At the r2SCAN level, MgNi4Sb in F-43m shows a ħω_p of 3.17 eV, a square root of the mean-square Fermi velocity of 2.51 ×10⁵ m/s and a product of resistivity and mean free path of 12.6 ×10⁻¹⁶ Ω m².
According to r2SCAN, monoclinic Y₆Cu₂C in P2₁/c, no. 14 has a ρλ figure of merit along the worst transport axis of 46.1 ×10⁻¹⁶ Ω m² and a degree of transport spin polarisation of -13 %.
According to r2SCAN, hexagonal Y₄C₂SbS in P-6m2, no. 187 has a 4d-projected local density of states at the Fermi level per eV per yttrium atom of 0.18, a 2p-projected local density of states at the Fermi level per eV per carbon atom of 0.013, a 5s-projected local density of states at the Fermi level per eV per antimony atom of 0.010, a 5p-projected local density of states at the Fermi level per eV per antimony atom of 0.41 and a 3p-projected local density of states at the Fermi level per eV per sulfur atom of 0.005.
According to r2SCAN shifted to the HSE06 gap, orthorhombic Li₅NBr₂ in Immm, no. 71 has a photon energy hν at the 1 per micron onset of direct absorption of 3.62 eV, a calculated absorption onset energy minus bandgap of 0.29 eV, a photon energy hν at the 10 per micron onset of direct absorption of 4.15 eV, an absorption coefficient at 589 nm from direct transitions of 0.00 per μm and an ideal solar cell efficiency for a 0.5 μm thick absorber with direct absorption only of 0.9 %.
At the r2SCAN level, tetragonal Y₅CuAg₄ in P4/mmm, no. 123 shows an imaginary part of the dielectric constant due to interband transitions at 3 eV of 5.6 and an imaginary part of the dielectric constant due to interband transitions at 5 eV of 6.0.
According to r2SCAN, monoclinic NiPt₅ in C2/m, no. 12 has a second-order elastic constant C11 of 312 GPa, a second-order elastic constant C12 of 194 GPa, a second-order elastic constant C13 of 208 GPa, a second-order elastic constant C22 of 388 GPa, a second-order elastic constant C23 of 172 GPa and a second-order elastic constant C33 of 376 GPa.
According to r2SCAN+rVV10, orthorhombic Ba₄Tb₂Cd₃S₁₀ in Cmc2₁, no. 36 has an energy separation between the two highest valence bands of 0.00 eV.
At the r2SCAN level, trigonal CaTiPt₂Ga₂ in P-3m1, no. 164 shows an average volume of calcium atoms by Bader partitioning of 13.9 Å3, an average volume of titanium atoms by Bader partitioning of 10.3 Å3, an average volume of platinum atoms by Bader partitioning of 27.0 Å3 and an average volume of gallium atoms by Bader partitioning of 16.4 Å3.
At the r2SCAN+rVV10 level, rhombohedral Li₄RaBi₂ in R-3m, no. 166 shows a Bader partial charge averaged over Li sites of 0.86 e, a Bader partial charge averaged over Ra sites of 1.30 e and a Bader partial charge averaged over Bi sites of -2.37 e.
According to r2SCAN, tetragonal MgPdPt₆ in P4/mmm, no. 123 has a density of states at the Fermi energy of 1.04 per eV per atom.
According to r2SCAN+rVV10, tetragonal FrNiPS₄ in I4/mcm, no. 140 has an electron effective mass for density of states calculations of 2.2 m₀, an effective density of states in the conduction band at 300 K of 8.4e+19 cm^-3, an energy of the next conduction band above the lowest one of 0.26 eV, a valence-band hole effective mass of 5.0 m₀, a density-of-states mass md* for holes of 7.1 m₀ and an effective DOS Nv (T = 300 K) of 4.7e+20 cm^-3.
According to r2SCAN, NiPdSi2 in P21/m has a real part of the dielectric constant at a wavelength of 633 nm of 5.6 and an imaginary part of the dielectric function at 633 nm of 18.
At the r2SCAN level, tetragonal Ca₂Au₃Zn₄Ge in P-4m2, no. 115 shows a ΔHf of -0.48 eV/atom.
At the r2SCAN level, tetragonal HfZr₂InB in P4/mmm, no. 123 shows an EFG Vzz (B) of -0.01 ×10²¹ V/m².
At the r2SCAN+rVV10 level, monoclinic TlCa₂PuBr₈ in P2/m, no. 10 shows a magnetisation μ0M of 0.14 T.
At the r2SCAN level, Mn2O2Se in I4/mmm shows a rigidity modulus of 50.2 GPa, an E of 131 GPa, a Poisson ratio of 0.31, a volumetric mass density of 5.44 g/cm³, a bulk modulus B of 105 GPa and an A^U of 1.8.
According to r2SCAN, trigonal SrAgAu₂Al₂ in P-3m1, no. 164 has an unscreened free-carrier plasma energy ħω_p of 5.33 eV, a minimum unscreened plasma energy over polarizations of 1.54 eV, a lowest-energy plasmon of 7.83 eV, a plasmonic FOM (−Re ε/Im ε) at 633 nm of 0.32, a fraction of incident sunlight absorbed by an opaque specimen of 32 % and a T_lum (film thickness 10 nm) of 31 %.
According to r2SCAN+rVV10, monoclinic C₁₇H₁₆INO₂ in P2₁, no. 4 has a hole eff. mass (b direction) of 4.1 m₀.
According to r2SCAN+rVV10, monoclinic Rb₃Ta₂AsS₁₁ in Cc, no. 9 has an energy separation between the two highest valence bands of 0.00 eV.
According to r2SCAN, rhombohedral MgGaAlGe in R3m, no. 160 has an optical absorption per unit volume of a small spherical particle in water between 400 and 700 nm of 9.8 μm²/μm³ and an optical absorption per unit volume of a small spherical particle in water between 700 and 1350 nm of 6.0 μm²/μm³.
At the r2SCAN level, tetragonal GaZrSe in I4/mmm, no. 139 shows a volume of 19.2 Å^3/atom.
According to r2SCAN+rVV10, orthorhombic La₄InSbN in Cmcm, no. 63 has a magnetisation μ0M of 0.037 T and a spin polarisation at the Fermi level of 15 %.
At the r2SCAN level, Sc3HfZn8 in P3m1 shows a d ln M/d ln V of 0.98 and a bulk modulus B of 97.4 GPa.
At the r2SCAN+U level, trigonal YCr(PO₄)₂ in P-3m1, no. 164 shows a spacing between the uppermost valence band and the next one of like spin of 0.09 eV.
According to r2SCAN, hexagonal Sc₆RhAl₂ in P-62m, no. 189 has a number of electrons in occupied 3d states per Sc atom of 1.8, a centroid of the occupied Sc 3d PDOS (EF = 0) of -1.33 eV, a number of electrons in occupied 4d states per Rh atom of 8.4, a centroid of the occupied Rh 4d PDOS (EF = 0) of -2.85 eV, a number of electrons in occupied 3p states per Al atom of 2.7 and a centroid of the occupied Al 3p PDOS (EF = 0) of -1.75 eV.
At the r2SCAN level, Nb3W2Mo4 in P-3m1 shows a second-order elastic constant C11 of 388 GPa, a second-order elastic constant C12 of 171 GPa, a second-order elastic constant C13 of 197 GPa, a second-order elastic constant C33 of 354 GPa, a second-order elastic constant C44 of 129 GPa and a second-order elastic constant C14 of 29.2 GPa.
According to HSE06, CsTbSnI6 in P312 (remark: 4f levels left out) has a calculated minimum direct band gap of 3.43 eV, a calculated band gap including spin-orbit coupling of 3.18 eV and a calculated lowest direct bandgap including spin-orbit interaction of 3.18 eV.
At the r2SCAN+rVV10 level, monoclinic SrCaCe₂As₄ in P2/m, no. 10 shows a first-neighbor distance r(Ce–As) of 2.91 Å, a first-neighbor distance r(Ca–As) of 3.09 Å and a first-neighbor distance r(Sr–As) of 3.12 Å.
As measured, C10H24Br6Ga2P2 (P-1) has a volume of 13.21 Å³/atom (120 K, diffraction). At the r2SCAN+rVV10 level, triclinic C₁₀H₂₄Br₆Ga₂P₂ in P-1, no. 2 shows a volume of 12.8 Å^3/atom.
According to r2SCAN+U, monoclinic AgV₂(PO₄)(P₂O₇) in C2/c, no. 15 has a magnetisation μ0M of 0.24 T.
At the r2SCAN level, rhombohedral BaMgAu₂ in R-3m, no. 166 shows a perceptual lightness L* of 78, a CIELAB a* of 1, a b* value of 4 and a C* value in CIELAB color space of 5.
According to r2SCAN, rhombohedral CsLi₆BiO₆ in R-3m, no. 166 has an EFG Vzz (Cs) of -5.41 ×10²¹ V/m², an electric field gradient asymmetry η at the cesium nucleus of 0.00, an abs(CQ) for Cs of 0.449 MHz, a highest NQR transition frequency for Cs of 0.096 MHz, an EFG Vzz (Li) of 0.19 ×10²¹ V/m² and an electric field gradient asymmetry η at the lithium nucleus of 0.28.